crystal & space group & system & functional & remark & average volume per atom [Å³/atom] & experimental value \\
\hline
monoclinic ordered In0.5Al0.5Te & Cm, #8 & - & PBEsol & - & 29.7 & - \\
B-Ta2O5 & C2/c, #15 & ε_biax = +1% in the (001) plane & PBEsol & - & 12.1 & unstrained Ta2O5 (Pmmm): volume 12.73 Å³/atom (diffraction) \\
tetragonal Ru5Pt4 & I4/mmm, #139 & +3% uniaxial deformation along [110] & rev-vdW-DF2 & - & 14.6 & - \\
tetragonal SrTi2ZrO6 & P4/mmm, #123 & - & SevenNet-0 (machine-learned potential) & - & 11.9 & - \\
monoclinic ScHf2VC4 & P2/m, #10 & ε_biax = -3% in the (010) plane & r2SCAN & - & 11.0 & - \\
LaSiTe3 & P-31m & - & r2SCAN+D3(BJ) & - & 36.5 & - \\
hexagonal Zr4GaPbC2 & P-6m2, #187 & - & r2SCAN & - & 17.8 & - \\
trigonal Al4P2AsSb & P3m1, #156 & - & GFN1-xTB (tight binding) & - & 22.3 & - \\
trigonal Co3CuIn2 & P3m1, #156 & - & SevenNet-0 (machine-learned potential) & - & 14.9 & - \\
monoclinic Ba2BiSb3O8 & Cm, #8 & - & MACE-MPA-0+D3(BJ) (machine-learned potential) & - & 20.9 & - \\
tetragonal VPd5As & P4/mmm, #123 & - & HSE12 & doubtful: the cell isn't fully relaxed & 15.4 & - \\
rhombohedral BeHg3S2Se2 & R3m, #160 & - & PET-OMAD-S (machine-learned potential) & - & 23.9 & - \\
cubic TiMoMn4 & F-43m, #216 & - & MACE-MPA-0 (machine-learned potential) & - & 12.6 & - \\
hexagonal HfCuPb & P63/mmc, #194 & - & r2SCAN+rVV10 & - & 18.8 & - \\
orthorhombic Ti3Co2RuSi3 & Amm2, #38 & - & MACE-MPA-0 (machine-learned potential) & - & 13.4 & - \\
tetragonal ordered Sn0.5Ge1.5Pb3 & I-4m2, #119 & ε_biax = -1.5% in the (001) plane & PET-MAD-S 1.6 (machine-learned potential) & - & 34.7 & - \\